First-principles data

Task: estimate the GW (G₀W₀@LDA) result for GeZrO$_{4}$ [#65] (+2% uniaxial strain along [010], other dimensions held).
Answer: calculated direct gap E$_{g}$,dir 3.088 eV

Task: estimate the GGA-PBEsol result for SrHF [F-43m].
Answer: calculated direct gap E$_{g}$,dir 4.542 eV

Task: estimate the B3LYP result for spinel MgRh$_{2}$O$_{4}$ [#227].
Answer: calculated direct gap E$_{g}$,dir 3.443 eV

Task: estimate the HSE06@PBE result for Ca2AlTaO6 [I4/m] (at 4 GPa).
Answer: calculated direct gap E$_{g}$,dir 6.082 eV

Task: estimate the GW (G₀W₀@PBE) result for BaSrTi$_{2}$O$_{6}$ [#99].
Answer: calculated direct gap E$_{g}$,dir 3.866 eV
When BaSrTi2O6 (alloy, Pm-3m) is measured, the smallest direct gap is 3.96 eV (film, optical transmittance).

Task: estimate the GGA-PBE result for Al$_{3}$As$_{2}$Sb [#44].
Answer: calculated direct gap E$_{g}$,dir 1.147 eV

Task: estimate the HSE result for In2PAs [P-4m2].
Answer: calculated direct gap E$_{g}$,dir 0.932 eV

Q: What does SCAN give for vaterite CaCO$_{3}$ (Ama2 model)?
A: The calculated direct gap E$_{g}$,dir is 5.504 eV.